Crystal	Symmetry	System	Method	Remark	Result	measured
cadmium zinc telluride Cd3ZnTe4	Amm2, no. 38	+3% uniaxial strain along [100]	PBE0-1/3	-	average volume per atom 33.7 Å³ per atom	-
silver zinc lead sulfide Ag2ZnPbS4	I-4, no. 82	-	DFT (r2SCAN)	without LO-TO splitting	highest Γ-point phonon frequency 296 cm^-1	-
lead hafnium oxide PbHfO3	R3m, no. 160	-	DFT (PBEsol)	-	formation energy per atom -2.57 eV per atom	-
Ag-Cu-Al compound Ag2CuAl9	P-3m1, no. 164	-	hybrid DFT (HSE06)	-	K0 88 GPa	-
Pt-Rh compound PtRh3	P4/mmm, no. 123	-	PBEsol+SOC	-	density of states within about 0.2 eV of the Fermi energy 1.379 states/eV per atom; mean Fermi velocity ⟨vF⟩ 3.772 10⁵ m/s	-
Ti-Cu-Zn-Al compound TiCuZnAl	Pmmm, no. 47	-	DFT (LDA)	without LO-TO splitting	highest Γ-point phonon frequency 387 cm^-1	-
MgZnSSe	P-4m2	+3% biaxial strain in the (001) plane	DFT (r2SCAN)	-	lattice parameter a 4.121 Å; c-axis length 10.91 Å; crystal density 3.596 g/cm³; average nearest-neighbour interatomic distance 2.444 Å; minimum distance from Se to its nearest neighbors 2.475 Å; longest Se bond length in the first coordination shell 2.560 Å	-
NiCN2	R-3m	-1.5% biaxial strain in the (0001) plane	DFT (LDA)	-	maximum atom-resolved spin moment 1.087 μB	-
Al2AsSb	P3m1, no. 156	-1.2% biaxial strain in the (10-10) plane	DFT (PBEsol)	-	E(ε) − E(0) 2.980 meV/atom; average of the two in-plane principal stresses (tension taken as positive) -1.511 GPa	-
yttrium copper telluride Y2Cu2Te	P-6m2, no. 187	-	DFT (LDA)	-	average volume per atom 21.7 Å³ per atom	-
Ta-Ti-Fe compound TaTiFe4	F-43m, no. 216	-	GAM	doubtful	formation energy per atom -0.07 eV per atom	-
rock-salt TaC	Fm-3m	+0.8% biaxial strain in the (110) plane	DFT (PBEsol)	-	room-temperature resistivity 16.1 μΩ cm	unstrained TaC (Fm-3m): resistivity 25 μΩ cm (298 K)
magnesium zinc arsenide Mg2ZnAs2	P3m1, no. 156	-1.5% biaxial strain in the (0001) plane	hybrid DFT (HSE06)	-	calculated energy gap 1.21 eV	-
strontium zinc gallium silicide SrZn2GaSi	I4mm, no. 107	-	r2SCAN+D4	-	average volume per atom 19.2 Å³ per atom	-
lithium lanthanum aluminum oxide Li2LaAlO4	I-42m, no. 121	-	HSEsol	-	calculated energy gap 6.49 eV	-
SbGa3P4	P3m1, no. 156	-	DFT (LDA)	-	softest optical mode frequency at q = 0 (negative if unstable) -34.19 cm^-1	-
Sb4AlNAs4	I-4, no. 82	-	DFT (r2SCAN)	-	density of states within about 0.2 eV of the Fermi energy 0.072 states/eV per atom	-
Sc3BiSeTe5	Cm, no. 8	+2% biaxial strain in the (100) plane	r2SCAN+rVV10	-	E(ε) − E(0) 6.382 meV/atom; average of the two in-plane principal stresses (tension taken as positive) 1.645 GPa	-
Y2ScAu3O6	C2/m	-	vdW-DF2	-	calculated energy gap 2.57 eV	-
Ti-Zr compound Ti5Zr	P-62m, no. 189	-	hybrid DFT (HSE06)	-	density of states within about 0.2 eV of the Fermi energy 0.640 states/eV per atom	-
strontium titanium niobium oxide SrTiNb2O8	C2/m, no. 12	-	HSE06+BSE	-	Eb (lowest direct exciton) 0.957 eV; spectral position of the lowest-energy bright exciton 3.850 eV; BSE refractive index at 589 nm 2.094	-
La-Y-Ru-Pd compound LaYRuPd	F-43m, no. 216	-	DFT (PBEsol)	doubtful	λe-ph 0.377	-
Al2NP	P3m1, no. 156	-	r2SCANh	-	calculated min. direct gap 0.490 eV	-
Cs2O	Fm-3m	-	DFT (r2SCAN)	-	average volume per atom 31.2 Å³ per atom	Cs2O (R-3m): volume 33.10 Å³/atom (diffraction)
magnesium zinc oxide MgZnO2	P63mc, no. 186	at 6 GPa	hybrid DFT (HSE06)	-	calculated energy gap 3.44 eV	Mg0.5Zn0.5O (alloy): band gap 4.5 eV (film)
ScIr2Pb	Fm-3m	-	DFT (PBEsol)	-	softest optical mode frequency at q = 0 (negative if unstable) 83.14 cm^-1	-
Mo-Bi compound Mo3Bi	Pm-3n, no. 223	-	PET-OMAD-S (machine-learned potential)	-	VRH shear modulus G 82.04 GPa; Hill Young's modulus EH 218.0 GPa; c11 375.7 GPa; c12 130.0 GPa; c44 62.28 GPa; Poisson's ratio (Voigt–Reuss–Hill average) 0.329	-
La5YMo2O12	P1	-	HISS	not the ground state	net magnetization 0.30 μ_B/atom	-
Pb2Sb2O4BrCl	Amm2, no. 38	-	DFT (PBEsol)	-	softest optical mode frequency at q = 0 (negative if unstable) 59.72 cm^-1; mean clamped-ion dielectric constant 6.193; orientationally averaged refractive index in the long-wavelength limit 2.489	-
Si7Sn	I-42m, no. 121	-	PET-OMAD-S (machine-learned potential)	-	c44 53.43 GPa; Poisson's ratio (Voigt–Reuss–Hill average) 0.273; HV (empirical estimate) 6.402 GPa; aggregate compressional wave velocity VP 6.684 km/s; polycrystalline transverse sound velocity 3.732 km/s; Debye temperature derived from elastic moduli 444.9 K	-
Ti2Mo2S5Se3	P3m1, no. 156	-	BEEF-vdW	-	density of states within about 0.4 eV of the Fermi energy 0.283 states/eV per atom	-
HfTaNb7	Cm	-	DFT (PBEsol)	-	density of states within about 0.4 eV of the Fermi energy 1.385 states/eV per atom; maximum phonon frequency at Γ (simulation cell) 193.3 cm^-1; enthalpy of mixing ΔH_mix from the C2/m end members Ta2Nb7 and Hf2Nb7 5.427 meV/atom	-